First-principles data

As measured, OsSbS (P21/c) has a band gap of 1.2 eV (powder, 300 K, handbook value). When OsSbS (P2₁/c) is calculated with r2SCAN+rVV10, the computed band-gap energy is 1.36 eV. When Ba4P2O (Cmce) is calculated with DFT (r2SCAN), the computed band-gap energy is 1.28 eV. When Al2O3 (C2/m) is measured, the band gap is 7.4 eV (θ). We ran hybrid DFT (HSE06) on θ-aluminum oxide and found that its computed band-gap energy is 6.57 eV. We ran hybrid DFT (HSE06) on Mg₃(BO₃)(OH)₂F (Pm) and found that its computed band-gap energy is 5.81 eV. As measured, As2S3 (amorphous, glass) has a band gap of 2.5 eV. When anorpiment (arsenic(III) sulfide) is calculated with G0W0 with spin-orbit coupling, the computed band-gap energy is 2.98 eV. When Na₂La(CO₃)(PO₄) (P2₁/m) is calculated with hybrid DFT (HSE06), the computed band-gap energy is 6.03 eV. When RhPS (P2₁3) is calculated with hybrid DFT (HSE06), the computed band-gap energy is 2.25 eV. When NaSrAs₃O₉·3H₂O (P1̄) is calculated with r2SCAN0, the computed band-gap energy is 6.90 eV. We ran hybrid DFT (HSE06) on Hg3Bi4Sb2 (P-1) and found that its computed band-gap energy is 0.00 eV. When Cd3TeS2 (Fdd2) is calculated with GW (G0W0@r2SCAN), the computed band-gap energy is 1.86 eV. We ran HSEsol on Zn₃MnS₄ (P3m1) and found that its computed band-gap energy is 3.32 eV. We ran hybrid DFT (HSE06) on Bi2O2(SO3) (P1) and found that its computed band-gap energy is 3.17 eV. We ran hybrid DFT (HSE06) on La₂WO₆ (I4̄2m) and found that its computed band-gap energy is 5.60 eV. When Ca2Zn(PO4)2·2H2O (P-1) is calculated with hybrid DFT (HSE06), the computed band-gap energy is 6.94 eV. When V₃MoO₆ (R3) is calculated with hybrid DFT (HSE06), the computed band-gap energy is 1.54 eV. When GeTe (amorphous) is measured, the optical gap is 0.52 eV (298 K, photon energy where absorption coefficient is 100 cm-1). We ran r2SCAN+rVV10 on GeTe (Pnma) and found that its computed band-gap energy is 0.30 eV. We ran hybrid DFT (HSE06) on MgIn2Se2S2 (R-3m) and found that its computed band-gap energy is 2.13 eV. We ran hybrid DFT (HSE06) on CaHgZn₂S₄ (I4̄2m) and found that its computed band-gap energy is 2.64 eV. When Sr3ZnSb2O9 (P-3m1) is calculated with hybrid DFT (HSE06), the computed band-gap energy is 2.51 eV. We ran DFT (r2SCAN) on ScMg₄Ni₂ (I4/mmm) (treated as non-magnetic) and found that its computed band-gap energy is 0.00 eV. We ran DFT (r2SCAN) on YFe2Al2B (P4/mmm) and found that its computed band-gap energy is 0.00 eV. When HfZr₃O₈ (I4̄2m) is calculated with hybrid DFT (HSE06), the computed band-gap energy is 5.83 eV. As measured, SnO2 (P42/mnm) has a band gap of 3.6 eV (n-type). When rutile stannic oxide is calculated with hybrid DFT (HSE06), the computed band-gap energy is 2.84 eV. When Pd(AsF₆)₂ (P1̄) is calculated with hybrid DFT (HSE06), the computed band-gap energy is 4.28 eV. When CN (P6₃/mmc) is calculated with hybrid DFT (HSE06), the computed band-gap energy is 3.03 eV. When Ba₂CuIrO₆ (I4/m) is calculated with DFT (r2SCAN), the computed band-gap energy is 0.54 eV. We ran DFT (r2SCAN) on zinc metagermanate ilmenite and found that its computed band-gap energy is 3.19 eV. When PbMnF₆ (Fm3̄m) is calculated with hybrid DFT (HSE06), the computed band-gap energy is 3.95 eV. We ran DFT (r2SCAN) on InAl₃N₄ (Cm) and found that its computed band-gap energy is 2.75 eV. When spinel zinc indate (Fd3̄m) is calculated with evGW0, the computed band-gap energy is 3.50 eV. We ran HSE06 with spin-orbit coupling on AgAlSnS₄ (I4̄) and found that its computed band-gap energy is 2.74 eV. We ran hybrid DFT (HSE06) on Na2Cd(SO4)2·2H2O (P21/c) and found that its computed band-gap energy is 6.25 eV.